Calculated properties

| Compound | Space group | Case | lab value | Functional | Remark | Result |
|---|---|---|---|---|---|---|
| Al6CrO12 (aluminum chromium oxide) | R-3, no. 148 | - | - | r²SCAN+rVV10 | - | bulk modulus K 245 GPa |
| CaRh2ZnP (calcium rhodium zinc phosphide) | P4/nmm, no. 129 | - | - | r²SCAN | - | magnetization M 0.00 Bohr magnetons per atom |
| HfWC2 (hafnium tungsten carbide) | I4_1/amd, no. 141 | H in an interstitial position | - | r²SCAN | - | interstitial hydrogen binding energy -1.17 eV; V(host + one H atom) − V(host) 7.9 Å³; net cell magnetic moment change ΔM for one added H atom 0.00 μB |
| Cu3Nb2O8 (copper niobium oxide) | P-1, no. 2 | - | - | r²SCAN+U | - | bulk modulus K 121 GPa |
| KLi3Ba2Y2ZrO9 | C2221 | - | - | r²SCAN | - | E_f -2.99 eV atom⁻¹ |
| Sm2Mg2NiCuBi4 | R3m, no. 160 | (01-18) facet | - | r²SCAN | on the second side of (01−18), with the saddle 0.56 eV below the gas | ΔE‡_diss from H2(g) (r²SCAN) 0 eV |
| Hf-Ga-Al compound HfGa2Al | I4/mmm, no. 139 | (100) facet | - | r²SCAN | - | electron work function 4.09 eV |
| KSr2Y2Ge2O8(AsO4) | I4_1/acd, no. 142 | - | - | HSE06 | - | magnetization M 0.00 Bohr magnetons per atom |
| Cs4GeTe4 | P-43n, no. 218 | - | - | r²SCAN+rVV10 | - | bulk modulus K 14 GPa |
| molybdenum(VI) oxide | P2_12_12_1, no. 19 | - | - | r²SCAN | - | bulk modulus K 43 GPa |
| chromium diboride | I4_1/amd, no. 141 | - | CrB2 (hexagonal C32 (AlB2-type), P6/mmm): ordered moment = 0.5 μB (single crystal, for Cr, neutron scattering) | r²SCAN | - | largest atomic magnetic moment 1.95 μB; magnetization 0.98 T; unsigned degree of spin polarisation at EF 76 %; energetic preference for ferromagnetism over the lowest-lying alternative ordering 5 meV per magnetic atom |
| Sc4O5 (scandium oxide) | I4/m, no. 87 | - | - | r²SCAN | - | bulk modulus K 171 GPa |
| Cu2NiSi (copper nickel silicide) | P2_1/m, no. 11 | (001) facet, spin-paired calculation | - | r²SCAN | - | electron work function 4.76 eV |
| K-Fe-Sn compound KFe12Sn6 | P-31m, no. 162 | - | - | r²SCAN | - | E_f 0.10 eV atom⁻¹ |
| Ta-Rh compound TaRh2 | Pnma, no. 62 | - | - | r²SCAN | - | magnetization M 0.00 Bohr magnetons per atom |
| MoSn15Ge8Si7As | P1, no. 1 | - | - | r²SCAN | - | largest atomic magnetic moment 1.89 μB; magnetization 0.00 T; energetic preference for ferromagnetism over the lowest-lying alternative ordering -10 meV per magnetic atom |
| Sc-Sn compound Sc4Sn3 | I-43d, no. 220 | - | - | r²SCAN+rVV10 | - | magnetization M 0.00 Bohr magnetons per atom |
| Ba-Ni-Cu compound BaNiCu4 | P-6m2, no. 187 | - | - | r²SCAN | - | bulk modulus K 89 GPa |
| Zr8Ti15GeO47 | P1 | - | - | r²SCAN | - | crystal density 4.99 g/cm^3; decomposition energy ΔEd (compound minus competing phases) 28 meV per atom; cohesive energy per atom 6.95 eV atom⁻¹ |
| Hf2AlN MAX phase | P6_3/mmc, no. 194 | - | - | r²SCAN | - | shear modulus of elasticity 121 GPa; modulus of elasticity 291 GPa |
| BaLaY4O8 (barium lanthanum yttrium oxide) | P2_1/m, no. 11 | - | - | r²SCAN | - | E_f -3.56 eV atom⁻¹ |
| Li2ZnMo2O8 | R3 | - | - | r²SCAN | - | shear modulus of elasticity 13 GPa; modulus of elasticity 32 GPa |
| InGaTe2 (indium gallium telluride) | Cm, no. 8 | - | - | HSE06 | - | theoretical VBM–CBM gap 1.64 eV |
| NdNiIn | P-62m | (11-20) surface, no spin | - | r²SCAN | - | surface formation energy 1.20 J/m^2 |
| Cs-Cu-Sn compound CsCu7Sn8 | P-3m1, no. 164 | - | - | r²SCAN+rVV10 | - | average volume per atom 21.5 Å³/atom |
| ZnAl2GeAs4 | I-42m, no. 121 | - | - | r²SCAN | - | electronic contribution to the dielectric constant from r2SCAN 10.35 |
| ZrRuTe4 (zirconium ruthenium telluride) | P2_1/m, no. 11 | - | - | r²SCAN | - | average volume per atom 28.3 Å³/atom |
| lithium orthoniobate | I-43m, no. 217 | - | - | HSE06 | - | magnetization M 0.00 Bohr magnetons per atom |
| W(NH3)O3 | Pc, no. 7 | (110) facet | - | r²SCAN+rVV10 | may be polar | surface formation energy 1.05 J/m^2 |
| Cu2HfI6 (copper hafnium iodide) | P-3, no. 147 | - | - | r²SCAN+rVV10 | - | average volume per atom 33.8 Å³/atom |
| Co3Ga2Ge2 (cobalt gallium germanide) | Cmmm, no. 65 | (010) facet | - | r²SCAN | - | electron work function 4.91 eV |
| NaZnIn2(PO4)3 | C2/c | - | - | r²SCAN | - | magnetization M 0.00 Bohr magnetons per atom |